DFT results

MEAM (force field) gives 10H-silicon carbide (P3m1) (+1.2% (0001) biaxial strain) a V/N of 10.6 Å^3/atom. When unstrained SiC (P3m1) is measured, the volume is 10.34 Å³/atom (diffraction).

PET-MAD-S 1.6 (machine-learned potential) gives the lead hafnium niobium oxide Pb2HfNbO6 (#123) (+1.5% biaxial strain in the (001) plane) a strain energy E<sub>s</sub> of 6.647 meV per atom and a mean biaxial stress (tension positive) of 5.016 GPa.

HSE06@PBE gives Au<sub>2</sub>ClI<sub>5</sub>Rb<sub>2</sub> (Cm) a calculated minimum direct energy gap of 1.134 eV.

PBE+U predicts that C<sub>4</sub>CoGd<sub>2</sub> (Ibam) has a largest local magnetic moment (spin contribution) of 6.880 μ_B.